Simulation summary

According to DFT (PBEsol), C₃Ge₂Si (P3m1) has an effective mass of electrons of 0.34 m0.
According to DFT (PBEsol), a 2D slab of Sb₂Te₃ (remark: without LO-TO splitting) has a highest optical phonon frequency at Γ of 178 cm^-1.
At the DFT-LDA level, Mo₃S₈Sn (Imm2) shows a N(E) within ~0.4 eV of E_F of 0.227 states/eV per atom.
According to PET-MAD-S 1.6 (machine-learned potential), S₅Se₂TeZr₄ (Cm) has a lowest zone-centre optic mode frequency (negative when imaginary) of 60.42 cm^-1.
As measured, Co (Fm-3m) has a saturation moment per atom of 1.7 μB (fcc, approximate value). At the DFT (PBE) level, fcc Co shows a magnetic moment per atom of 1.67 μ_B/atom.
At the PBE+rVV10L level, a 2D slab of Bi₂SeTe₂ shows an effective mass of electrons of 0.09 m0.
At the PBE+D3(BJ) level, SSeW (P-6m2) (-3% equibiaxial strain in (0001)) shows a m_h* (harmonic average over directions) of 0.662 m0, a strain energy of 29.63 meV atom⁻¹ and an average in-plane stress (tensile positive) of -8.970 GPa.
At the vdW-DF level, HLiO₆Ta₂ (R3) shows a m_h* (harmonic average over directions) of 2.432 m0.
At the r2SCAN meta-GGA level, Ba₃O₉Sn₂Zr (P4/mmm) shows a heat of formation of -2.89 eV per atom.
According to DFT (PBEsol), Sb2Ti2O7 (Fd-3m) (on the lattice of Sb2Sn2O7) has an average nearest-neighbor distance ⟨d_NN⟩ of 2.085 Å and a mean distance d_avg of the 6 nearest atoms from the Ti site of 2.014 Å.
At the DFT (PBEsol) level, hcp Ru (P63/mmc) (+2% biaxial strain in the (0001) plane) shows a N(E) within ~0.2 eV of E_F of 0.816 states/eV per atom, a mean Fermi speed of 6.359 10⁵ m/s, a strain energy of 21.60 meV atom⁻¹ and an average in-plane stress (tensile positive) of 12.74 GPa.
At the DFT (PBEsol) level, CFe₆Ga₂ (P4/mmm) (-1.2% equibiaxial strain in (100)) shows a V/N of 10.8 Å3/atom.
At the PBE+D3(BJ) level, HfS₆TaV (P3m1) (+1% [1-100] uniaxial strain) shows a magnetic moment per atom of 0.12 μ_B/atom.
According to LAK, S₃W (P-42₁m) has an effective mass of electrons of 1.35 m0.
According to GW (G0W0@PBE), GePtZr (F-43m) has a calculated E_g of 1.52 eV.
At the r2SCAN meta-GGA level, Nb₃P₄Ta (Cc) (Cc configuration, 38% heteroatomic pairs) shows a heat of formation of -1.08 eV per atom.
At the DFT (PBE) level, Hg2SeTe (P3m1) (remark: doubtful) shows a Hill-averaged shear modulus G_H of 11.64 GPa, a Young's modulus E in the Hill approximation of 31.61 GPa, an elastic stiffness coefficient c11 of 52.57 GPa, an elastic stiffness coefficient c12 of 33.42 GPa, an elastic stiffness coefficient c13 of 24.05 GPa and an elastic stiffness coefficient c33 of 66.05 GPa.
According to SevenNet-l3i5 (machine-learned potential), AgIn (P4/mmm) (+2% equibiaxial strain in (110)) (remark: doubtful: it relaxed to a cell whose proportions differ from the given one's by over 8%) has a V/N of 21.5 Å3/atom.
According to r2SCAN meta-GGA, HfO₅W (Pmc2₁) (keeping the TiWO₅ lattice) (remark: doubtful) has an effective mass of electrons of 4.25 m0.
As measured, unstrained PRu2 (Pnma) has a volume of 13.09 Å³/atom (diffraction). At the SevenNet-l3i5 (machine-learned potential) level, PRu₂ (Pnma) (+1% equibiaxial strain in (001)) shows a V/N of 13.5 Å3/atom.
At the DFT (PBEsol) level, Al4AsSb3 (Cm) (+0.75% biaxial strain in the (010) plane) shows an a-axis lattice constant of 14.28 Å, a b-axis lattice constant of 4.259 Å, a lattice parameter c of 7.457 Å, a density of 4.077 g cm⁻³, an average nearest-neighbor distance ⟨d_NN⟩ of 2.579 Å and a minimum first-shell distance around Al of 2.488 Å.
Experiment gives HfS2 (P-3m1) a density of 6 g/cm³ (hexagonal) and a = 3.635, c = 5.856 Å. According to r2SCAN+D3(BJ), 1T-HfS₂ (P-3m1) has a density of 6.054 g cm⁻³, an average nearest-neighbor distance ⟨d_NN⟩ of 2.534 Å, an a-axis lattice constant of 3.620 Å, a lattice parameter c of 5.864 Å and a mean distance d_avg of the 3 nearest atoms from the S site of 2.534 Å.
At the PBE+D3(BJ) level, AgInSSe (P3m1) shows a density of 5.266 g cm⁻³, an average nearest-neighbor distance ⟨d_NN⟩ of 2.542 Å, an a-axis lattice constant of 4.193 Å, a lattice parameter c of 6.910 Å and a mean distance d_avg of the 3 nearest atoms from the Ag site of 2.559 Å.
At the DFT-LDA level, Y4GaN5 (R-3m) (remark: doubtful: it includes the strain energy of another functional's geometry) shows a heat of formation of -1.92 eV per atom.